1. monoclinic TaSbO₅ [Pm, No. 6]: DFT-LDA energy of formation -2.39 eV/atom
2. SrTaNO2 [Pmc21]: DFT (PBEsol) energy of formation -2.50 eV/atom
3. tetragonal La₃Ge₂N₃O₄ [I4̄m2, No. 119]: r2SCAN meta-GGA energy of formation -1.99 eV/atom
4. trigonal Sn₂Si₄C₃Ge₃ [P3m1, No. 156]: DFT-LDA energy of formation 0.44 eV/atom
5. orthorhombic Ga₂Ag₂TeSe₃ [Fmm2, No. 42]: DFT (PBEsol) energy of formation -0.33 eV/atom
6. trigonal ordered In₀.₅Ga₀.₅Sb [P3m1, No. 156]: PBE+D3(BJ) energy of formation -0.05 eV/atom
7. rhombohedral MnCoO₃ [R3̄, No. 148]: PBE+U energy of formation -1.66 eV/atom
8. monoclinic In₄P₂BiSb [Cm, No. 8]: r²SCAN+rVV10 (remark: doubtful: it includes the strain energy of another functional's geometry) energy of formation -0.15 eV/atom
9. trigonal MoHfSe₄ [P3̄m1, No. 164]: optB86b-vdW (remark: doubtful: it includes the strain energy of another functional's geometry) energy of formation -0.86 eV/atom
10. cubic ThSi₂ (thorium disilicide) [Fm3̄m, No. 225]: PET-OMat-S (machine-learned potential) energy of formation 0.25 eV/atom; vs experiment: ThSi2 (I41/amd): formation enthalpy -167 kJ/mol (give or take 0.021, by direct synthesis calorimetry)
11. tetragonal ordered Nb₀.₅Ta₀.₅C [P4/mmm, No. 123]: PET-MAD-S 1.6 (machine-learned potential) energy of formation -0.72 eV/atom
12. rhombohedral CdCuGe₂O₆ [R3, No. 146]: DFT-LDA (remark: doubtful: the run may have ended in a false, metastable or unconverged electronic or spin state) energy of formation -1.56 eV/atom